DFT results

revPBE+D3 run on EuIn2As2 in P63/mmc finished: formation enthalpy = -0.58 eV atom⁻¹
GGA-PBE run on c-boron arsenide finished: calculated direct gap E_g^dir = 3.25 eV [measured: smallest direct gap 4.12 eV (298 K, ellipsometry)]
vdW-DF3-opt2 run on CaGeO3 perovskite in Pnma finished: lattice parameter along the a axis = 5.327 Å, length of lattice vector b = 7.482 Å, unit cell dimension c = 5.281 Å [measured: a = 5.27, b = 7.447, c = 5.261 Å (single crystal, 295 K, single-crystal X-ray diffraction, on the paper's own axes)]
r2SCAN+rVV10 run on thulium nickel borocarbide in #139 finished: lattice parameter along the a axis = 3.455 Å, unit cell dimension c = 10.474 Å [measured: a = 3.494, c = 10.613 Å (diffraction)]
r²SCAN run on perovskite neodymium scandate, structure relaxed with r2SCAN+D4 (remark: of the electrons alone, at long wavelengths) finished: RI = 2.13, optical anisotropy Δn = 0.0552 [measured: NdScO3 (Pnma): refractive index 2.15 (film, ellipsometry at 400 nm)]
r2SCAN+D4 run on Pb3Bi2S6 in Cmcm finished: calculated direct gap E_g^dir = 0.95 eV
rVV10 run on CdI2-type TiCl2 in P-3m1 (remark: in its own antiferromagnetic order) finished: net magnetization = 0.00 μB/atom
BEEF-vdW run on TiOBr in Pmmn finished: formation enthalpy = -2.13 eV atom⁻¹